formula & space group & system & theory & remark & result & lab value \\
\hline
tetragonal ordered AlAs₀.₅P₀.₅ & P4̄m2, No. 115 & -1.5% uniaxial strain along [001] & LDA & - & lowest optical phonon at the zone centre (negative if imaginary) 114.4 cm⁻¹ & - \\
trigonal Mg₃S₂Se & P3m1, No. 156 & - & LDA & without LO-TO splitting & highest zone-center phonon 379 cm-1 & - \\
tetragonal ordered Ta₀.₅Nb₀.₅Ru₃ & P4/mmm, No. 123 & +1.5% uniaxial strain along [100] & r²SCAN & doubtful & energy relative to the unstrained cell 2.255 meV/atom & - \\
Zn2SSe & P3m1 & +1% uniaxial strain along [0001], other dimensions held & PBEsol & - & hole mass (harmonic mean over directions) 0.332 m_e; energy relative to the unstrained cell 0.713 meV/atom; uniaxial stress, positive in tension 1.309 GPa & - \\
hexagonal gallium phosphide & P6₃mc, No. 186 & on the lattice of InP & PET-MAD-S 1.6+D3(BJ) (machine-learned potential) & without LO-TO splitting & highest zone-center phonon 286 cm-1 & unstrained GaP (zinc blende, F-43m): highest zone-centre phonon 367.3 cm⁻¹ (300 K, Raman scattering) \\
monoclinic yttrium niobate & P2₁/c, No. 14 & - & PBEsol & - & theoretical smallest direct gap 2.182 eV & YNbO4 (C2/c): optical gap 4.3 eV (luminescence excitation spectrum) \\
tetragonal SnTiCs₄Cl₁₂ & P4/mmm, No. 123 & - & PBEsol & - & electron effective mass 3.22 m_e & - \\
tetragonal SnZrSr₂O₆ & P4/mmm, No. 123 & - & PBEsol & - & volume 14 Å³/atom & - \\